Simulation summary

| formula | space group | case | method | remark | result | expt. |
|---|---|---|---|---|---|---|
| Al2GaP3(11-20) surface | #156 | slab thickness = 3.9 Å | MS2 | - | valence band maximum below the vacuum level 6.20 eV | - |
| fcc In(001) surface | - | slab thickness = 16.4 Å | PBEsol | doubtful | density of states within about 0.2 eV of the Fermi energy 0.510 states/eV per atom | - |
| InAlSe3 | R3c | - | PBEsol | - | calculated VBM–CBM gap 0.19 eV | - |
| Zn2SrSb2(11-20) surface | #164 | slab thickness = 9.1 Å | PBEsol | - | calculated direct gap E_g,dir 0.825 eV | bulk Zn2SrSb2 (P-3m1): band gap 0.27 eV (polycrystal, thermal gap from the Seebeck maximum) |
| LaSbTe | #129 | neutral tellurium self-interstitial, supercell size: 24 atoms | LDA | doubtful | density of states within about 0.4 eV of the Fermi energy 0.360 states/eV per atom | - |
| rock-salt HfN(001) surface | - | slab thickness = 4.5 Å | PBE | - | workfunction 2.82 eV | HfN (Fm-3m): work function 3.7 eV |
| In3Al2AsSb4 | Imm2 | - | r²SCAN | - | atomic volume 31.3 Å3/atom | - |
| α-PbO | P4/nmm | sheet, 4 layers | LDA | - | calculated direct gap E_g,dir 1.904 eV | bulk PbO (P4/nmm): smallest direct gap 2.84 eV (300 K, optical absorption) |